1. Ti2Si (P63/mmc): PBEsol volume 15 Å³ per atom
2. Hf6O (P-31m, No. 162): PBEsol volume 19 Å³ per atom
3. SiO2 (R32): PBEsol volume 16 Å³ per atom [measured: SiO2 (P3221): volume = 12.55 Å³/atom (diffraction)]
4. wurtzite MgSe (P6_3mc, No. 186), +2.25% [1-100] uniaxial strain: PET-OMat-S+D3(BJ) (machine-learned potential) volume 26 Å³ per atom
5. HgK2Te2 (I4/mmm, No. 139): MACE-MPA-0 (machine-learned potential) (remark: doubtful: it relaxed to a cell whose proportions differ from the given one's by over 8%) volume 50 Å³ per atom
6. YAu2In (I4/mmm): PBEsol volume 20 Å³ per atom [measured: YAu2In (Fm-3m): volume = 20.58 Å³/atom (diffraction)]
7. SrYZn2Si2 (P-3m1): PBEsol volume 21 Å³ per atom
8. GaPt2CaSr (C2, No. 5): HSE06 volume 23 Å³ per atom
9. BeSiP2 (I-42d, No. 122): MS-B86bl volume 17 Å³ per atom
10. SnPb3S4 (R-3m, No. 166): HSE06 volume 26 Å³ per atom
11. SrAs2O6 (P-31m, No. 162): PET-OMat-S (machine-learned potential) volume 13 Å³ per atom
12. PbSnCl2I2 (P-1, No. 2): r²SCAN+rVV10 volume 35 Å³ per atom
13. PtHfSe3Te (P3m1, No. 156), +0.75% biaxial strain parallel to (0001): r²SCAN+D3(BJ) volume 25 Å³ per atom
14. InTi3 (I4/mmm, No. 139): PBEsol volume 17 Å³ per atom
15. Hf2Y2O7 (C2/m, No. 12): HSE06 volume 16 Å³ per atom
16. AlLa (Pm-3m, No. 221): PET-OMAD-S (machine-learned potential) volume 26 Å³ per atom
17. InTaF6 (Fm-3m, No. 225): r²SCANh volume 26 Å³ per atom
18. Ni5Ta (Cmmm, No. 65): HSE06 volume 11 Å³ per atom
19. Hf4N2AsSb (P-6m2, No. 187): LDA volume 15 Å³ per atom
20. RbLaSnBr6 (P312), -1% biaxial strain in the (11-20) plane: PBEsol volume 40 Å³ per atom
21. Ag4PdSr (P-6m2, No. 187): r2SCAN volume 21 Å³ per atom
22. HfCrAg (P4/nmm): optB88-vdW volume 17 Å³ per atom
23. CoCu3 (R-3m, No. 166): r2SCAN volume 11 Å³ per atom
24. Pt2Rh (Immm, No. 71): r²SCAN-L volume 15 Å³ per atom
25. SrIrCuZn (R3m): HSEsol volume 21 Å³ per atom
26. Nb2Ta3MoC3 (P3m1, No. 156): OFR2 volume 14 Å³ per atom
27. Be2Na2AsP (C2/m, No. 12): HSE06 volume 18 Å³ per atom
28. HgCd2Te3 (P-4m2, No. 115): PBEsol volume 34 Å³ per atom
29. Ti8CN (Fm-3m): HSE06 volume 15 Å³ per atom
30. LaSr (P4/nmm, No. 129): mBEEF volume 46 Å³ per atom
31. C (Fd-3m, No. 227), +1.2% biaxial strain parallel to (110): LDA volume 6 Å³ per atom [measured: unstrained C (Fd-3m): volume = 5.67 Å³/atom (323 K, diffraction)]
32. Si3C (R-3m, No. 166): PBEsol volume 14 Å³ per atom